Calculated properties

According to DFT (r2SCAN), cubic Fe₂ScTa [Fm3̄m] (remark: doubtful) has a D(E) averaged from about 0.2 eV below to about 0.2 eV above E_F of 0.173 states/eV per atom and a mean magnitude of the group velocity on the Fermi surface of 3.222 10⁵ m/s.
At the rSCAN level, an isolated sheet of Te₂Zr (+1.5% biaxial strain in its plane) shows a D(E) averaged from about 0.2 eV below to about 0.2 eV above E_F of 0.246 states/eV per atom.
At the DFT-PBE level, hexagonal InS₂Ta [P6̄m2] (+1.5% uniaxial strain along [1-100]) shows a D(E) averaged from about 0.2 eV below to about 0.2 eV above E_F of 0.317 states/eV per atom, a mean magnitude of the group velocity on the Fermi surface of 5.081 10⁵ m/s, an E(ε) − E(0) of 1.927 meV atom⁻¹ and an applied uniaxial stress (σ > 0 for tension) of 1.863 GPa.
According to DFT-PBEsol, PtCoO2 [R-3m] (at 3 GPa) (remark: doubtful) has a D(E) averaged from about 0.2 eV below to about 0.2 eV above E_F of 0.187 states/eV per atom, an intraband plasma frequency ω_p (E ∥ c) of 0.213 eV and a (ρλ)_c of 6291 10⁻¹⁶ Ω m².
At the DFT (LDA) level, hexagonal MoSe₄Sn [P6̄m2] shows a D(E) averaged from about 0.2 eV below to about 0.2 eV above E_F of 0.339 states/eV per atom.
According to LAK, cubic HfLaO₆Sr₂ [Fm3̄m] has a D(E) averaged from about 0.2 eV below to about 0.2 eV above E_F of 0.599 states/eV per atom.
At the DFT-PBEsol level, rhombohedral O₃V₂ (+2.4% uniaxial strain along [0001], other dimensions held) (remark: doubtful: the average over energy may be far from the value at the Fermi level itself, and can even change the other way) shows a D(E) averaged from about 0.2 eV below to about 0.2 eV above E_F of 0.301 states/eV per atom.
According to DFT-PBE, LiMnAs [P4/nmm] has a D(E) averaged from about 0.2 eV below to about 0.2 eV above E_F of 0.460 states/eV per atom, a spin polarization around the Fermi energy of 6.78 % and a maximum site-projected spin moment of 1.730 μ_B. When LiMnAs (tetragonal, antiferromagnetic, P4/nmm) is measured, the ordered moment is 3.72 μB (for Mn, 1.6 K, neutron powder diffraction).
According to DFT-PBEsol, D023 Al₃Hf [I4/mmm] (-2% uniaxial strain along [001]) has a D(E) averaged from about 0.2 eV below to about 0.2 eV above E_F of 0.293 states/eV per atom, an E(ε) − E(0) of 4.257 meV atom⁻¹ and an applied uniaxial stress (σ > 0 for tension) of -3.973 GPa.
According to DFT (r2SCAN), hexagonal Pt₂Zn₃ [P6₃/mmc] has a D(E) averaged from about 0.2 eV below to about 0.2 eV above E_F of 0.328 states/eV per atom.
At the DFT-PBE level, tetragonal Co₂IrPd₂Si₅ [P4mm] (at 6 GPa) shows a D(E) averaged from about 0.2 eV below to about 0.2 eV above E_F of 0.560 states/eV per atom.
At the r2SCAN+rVV10 level, monoclinic Se₄SnZr [P2/m] shows a D(E) averaged from about 0.2 eV below to about 0.2 eV above E_F of 0.171 states/eV per atom.
According to DFT-PBE, BaSrRuSnO6 [I-4] has a D(E) averaged from about 0.2 eV below to about 0.2 eV above E_F of 0.396 states/eV per atom, a spin polarization around the Fermi energy of -98.45 % and a maximum site-projected spin moment of 1.068 μ_B.
According to DFT-PBEsol, Sr2MnMoO6 [Fm-3m] (at 2 GPa) has a D(E) averaged from about 0.2 eV below to about 0.2 eV above E_F of 0.261 states/eV per atom, a spin polarization around the Fermi energy of -56.03 % and a maximum site-projected spin moment of 1.681 μ_B. Experimentally, Sr2MnMoO6 (P21/c) at ambient pressure has an ordered moment of 4.17 μB (for Mn, 1.8 K, neutron powder diffraction).
According to PW91, monoclinic IrTe₂ [C2/m] (+1% biaxial strain in the (001) plane) has a D(E) averaged from about 0.2 eV below to about 0.2 eV above E_F of 0.243 states/eV per atom, an E(ε) − E(0) of 2.771 meV atom⁻¹ and a mean biaxial stress (tension positive) of 1.724 GPa.
According to DFT-PBE, VSnS4 [P-3m1] (remark: doubtful) has a D(E) averaged from about 0.2 eV below to about 0.2 eV above E_F of 0.310 states/eV per atom and a spin polarization around the Fermi energy of 91.90 %.
At the DFT (LDA) level, hexagonal BNbRu [P6̄2m] shows a D(E) averaged from about 0.2 eV below to about 0.2 eV above E_F of 0.623 states/eV per atom.
According to DFT-PBE, delta-WN [P-6m2] (-1% biaxial strain in the (11-20) plane) has a D(E) averaged from about 0.2 eV below to about 0.2 eV above E_F of 0.486 states/eV per atom, a mean magnitude of the group velocity on the Fermi surface of 7.292 10⁵ m/s, an E(ε) − E(0) of 5.277 meV atom⁻¹ and a mean biaxial stress (tension positive) of -8.264 GPa.
According to PW91, Fe2Co3Pt3 [P4mm] (+1% uniaxial strain along [100]) has a D(E) averaged from about 0.2 eV below to about 0.2 eV above E_F of 0.825 states/eV per atom, a spin polarization around the Fermi energy of -35.77 % and a maximum site-projected spin moment of 2.917 μ_B.
According to PBE+D4, cubic AsCuLi₂ [Fm3̄m] has a D(E) averaged from about 0.2 eV below to about 0.2 eV above E_F of 0.305 states/eV per atom and a mean magnitude of the group velocity on the Fermi surface of 5.926 10⁵ m/s.
According to DFT-PBEsol, tetragonal GeSbZr [P4/nmm] (+4.5% shear strain between [100] and [001]) has a D(E) averaged from about 0.2 eV below to about 0.2 eV above E_F of 0.349 states/eV per atom, an E(ε) − E(0) of 10.77 meV atom⁻¹ and a τ_shear of 3.802 GPa.
At the DFT-PBE level, trigonal MoTa₂ [P3̄m1] shows a D(E) averaged from about 0.2 eV below to about 0.2 eV above E_F of 0.946 states/eV per atom and a mean magnitude of the group velocity on the Fermi surface of 4.569 10⁵ m/s.
According to DFT-PBE, monoclinic Ge₃Ni₃PtSi [Pm] has a D(E) averaged from about 0.2 eV below to about 0.2 eV above E_F of 0.337 states/eV per atom.
According to DFT (r2SCAN), cubic ordered Zr₀.₇₅Ti₀.₂₅N [Pm3̄m] has a D(E) averaged from about 0.2 eV below to about 0.2 eV above E_F of 0.392 states/eV per atom, a G_H of 164.6 GPa, a polycrystalline Young's modulus (Hill) of 409.5 GPa, a C11 of 556.6 GPa, a C12 of 122.2 GPa and a C44 of 136.5 GPa.
According to optB88-vdW, orthorhombic AgAlCuPt [Pmmm] has a D(E) averaged from about 0.2 eV below to about 0.2 eV above E_F of 0.369 states/eV per atom and a mean magnitude of the group velocity on the Fermi surface of 7.340 10⁵ m/s.
According to GFN1-xTB (tight binding), hexagonal NbS₄W [P6̄m2] (+1.6% biaxial strain in the (0001) plane, other dimensions held) has a D(E) averaged from about 0.2 eV below to about 0.2 eV above E_F of 0.774 states/eV per atom, an E(ε) − E(0) of 5.413 meV atom⁻¹ and a mean biaxial stress (tension positive) of 2.935 GPa.
According to DFT-PBE, Sr2RuNbO6 [C2/m] (+1% uniaxial strain along [010]) has a D(E) averaged from about 0.2 eV below to about 0.2 eV above E_F of 0.315 states/eV per atom, a spin polarization around the Fermi energy of -82.15 % and a maximum site-projected spin moment of 0.796 μ_B.
At the DFT-PBEsol level, rhombohedral Au₄C₃ [R3̄m] shows a D(E) averaged from about 0.2 eV below to about 0.2 eV above E_F of 0.419 states/eV per atom.
According to DFT-PBE, Pt2GeSi [Pmc21] has a D(E) averaged from about 0.2 eV below to about 0.2 eV above E_F of 0.233 states/eV per atom.
At the optB88-vdW level, KScGa8 [C2/m] (remark: doubtful) shows a D(E) averaged from about 0.2 eV below to about 0.2 eV above E_F of 0.297 states/eV per atom.
According to DFT-PBEsol, Hf2ZrSe3Te3 [P3m1] (+0.5% biaxial strain in the (0001) plane) has a D(E) averaged from about 0.2 eV below to about 0.2 eV above E_F of 0.235 states/eV per atom.
At the PBE+D3(BJ) level, NbWSe3Te [P3m1] shows a D(E) averaged from about 0.2 eV below to about 0.2 eV above E_F of 0.679 states/eV per atom, a G_H of 26.50 GPa, a polycrystalline Young's modulus (Hill) of 67.43 GPa, a C11 of 120.2 GPa, a C12 of 52.51 GPa and a C13 of 14.94 GPa.